DFT results

In the lab, C15Bi2O15W3 (P-1) shows a = 6.927, b = 10.853, c = 17.25 Å (X-ray diffraction, on the paper's own axes). According to r²SCAN+rVV10, C15Bi2O15W3 (space group P-1) (at 1 GPa) has a unit-cell parameter a of 6.627 Å, a b-axis length of 10.47 Å, a cell parameter along the c axis of 16.52 Å, a ρ_calc of 4.232 g/cm^3, a mean nearest-neighbour distance of 1.316 Å and a min. O–1NN distance of 1.143 Å.
According to r²SCAN+D4, In2BiSe (space group R-3m) has a formation energy of -0.2 eV per atom.
According to DFT (PBEsol), Mg4SSe2Te (space group Pmm2) (under 2 GPa) has a V/N of 26 Å³/atom.
At the HSE06+D3(BJ) level, C7H5Br2NO2 (space group P-1) shows a computed minimum direct energy gap of 3.770 eV and a direction-averaged hole mass mh (harmonic mean) of 2.558 m_e.
According to DFT (LDA), XeF2 (xenon(II) fluoride) (space group I4/mmm) (-1.5% axial strain in the [001] direction) has a computed E_gap of 2.1 eV.
At the vdW-DF2 level, AgBiSiSe4 (space group C2) (C2 order) shows a direction-averaged hole mass mh (harmonic mean) of 0.785 m_e.
According to hybrid DFT (HSE06), LuSiO (space group R-3m) (shear strain of +2.25% between the [11-20] and [1-100] directions) has a computed minimum direct energy gap of 1.654 eV, a direction-averaged hole mass mh (harmonic mean) of 0.617 m_e, a ΔE vs. the undeformed cell of 1.821 meV per atom and a shearing stress (τ) of 1.586 GPa.
In the lab, TiS (R-3m) shows a volume of 14.86 Å³/atom (diffraction). According to PET-OMat-S (machine-learned potential), TiS (titanium monosulphide) (space group P-6m2) has a V/N of 15 Å³/atom.
At the r²SCAN+rVV10 level, ZrSn2S4Se2 (space group C2/m) shows a V/N of 24 Å³/atom.
At the hybrid DFT (HSE06) level, zinc chromium oxide (Zn2CrO4) (space group C2/c) shows a computed E_gap of 3.2 eV.
At the HSE06+D3(BJ) level, WMo2S3Se3 (space group Cm) (remark: doubtful) shows a CBM effective mass of 0.51 m_e.
According to RPA@PBEsol, the Ti-Rh-Co-Cd compound TiRhCoCd (space group F-43m) (remark: doubtful: it includes the strain energy of another functional's geometry) has a formation energy of -0.3 eV per atom.